Simulation summary

MS2 run on Ca3Al2Si3O12 (space group Ia-3d) finished: volume per atom = 10 Å³/atom [experiment: volume = 9.77 Å³/atom (100 K, diffraction)]
optB88-vdW run on Pd2In3 (space group P-3m1) finished: volume per atom = 21 Å³/atom
DFT-r2SCAN run on olivine-type Mg2GeSe4 finished: volume per atom = 24 Å³/atom
PBE+D3 run on alunite (KAl3(SO4)2(OH)6) finished: volume per atom = 9 Å³/atom [experiment: volume = 9.32 Å³/atom (diffraction)]
LAK run on hashemite (barium chromate) finished: volume per atom = 16 Å³/atom [experiment: volume = 15.38 Å³/atom (diffraction)]
DFT-PBE run on epsilon-FeSi (space group P213) finished: volume per atom = 11 Å³/atom
DFT-PBEsol run on A15 trivanadium silicide finished: volume per atom = 13 Å³/atom [experiment: volume = 13.30 Å³/atom (diffraction)]
BEEF-vdW run on hcp holmium finished: volume per atom = 31 Å³/atom [experiment: volume = 31.12 Å³/atom (diffraction)]
optB88-vdW run on lorándite TlAsS2 finished: volume per atom = 27 Å³/atom [experiment: volume = 25.61 Å³/atom (diffraction)]
DFT-PBEsol run on cotunnite (lead chloride) finished: volume per atom = 26 Å³/atom [experiment: volume = 25.91 Å³/atom (diffraction)]
MS2 run on zinc-blende gallium antimonide (space group F-43m) finished: volume per atom = 29 Å³/atom
B3LYP run on AgNbO3 (space group Pbcm) finished: volume per atom = 13 Å³/atom [experiment: volume = 12.15 Å³/atom (292 K, diffraction)]
HSEsol run on matlockite-type strontium fluorochloride finished: volume per atom = 19 Å³/atom [experiment: volume = 19.74 Å³/atom (diffraction)]
B3LYP run on rock-salt samarium monotelluride, 4f electrons in the valence finished: volume per atom = 39 Å³/atom
revPBE+D3 run on Ta3N5 (space group Cmcm) finished: volume per atom = 13 Å³/atom [experiment: volume = 12.73 Å³/atom (diffraction)]
DFT-PBE run on CsCl-type LaMg finished: volume per atom = 31 Å³/atom [experiment: volume = 31.17 Å³/atom (diffraction)]
HSEsol run on cubic sodium chlorate finished: volume per atom = 14 Å³/atom [experiment: volume = 14.12 Å³/atom (diffraction)]
B3LYP run on jeppeite (potassium hexatitanate) (space group C2/m) finished: volume per atom = 13 Å³/atom [experiment: volume = 12.73 Å³/atom (diffraction)]
HSE06+D3 run on FeTe2O5Br (space group P2_1/c) (remark: D3 may have made this false) finished: volume per atom = 16 Å³/atom [experiment: volume = 16.67 Å³/atom (291 K, diffraction)]
MACE-MPA-0 (a learned potential that was trained on PBE), at its own relaxed structure and not DFT's run on L12 Mn3Ir (space group Pm-3m) finished: volume per atom = 12 Å³/atom
PET-MAD (a learned potential that was trained on r²SCAN), at its own relaxed structure and not DFT's run on NbAu2 (space group P6/mmm) finished: volume per atom = 17 Å³/atom [experiment: volume = 16.69 Å³/atom (diffraction)]
revTPSS run on pyrochlore lanthanum hafnate (space group Fd-3m) finished: volume per atom = 14 Å³/atom
revPBE run on sillenite-type Bi12TiO20 finished: volume per atom = 17 Å³/atom [experiment: volume = 16.09 Å³/atom (293 K, diffraction)]
optB86b-vdW run on IrSi3 (iridium trisilicide) (space group P6_3mc) finished: volume per atom = 16 Å³/atom [experiment: volume = 13.57 Å³/atom (diffraction)]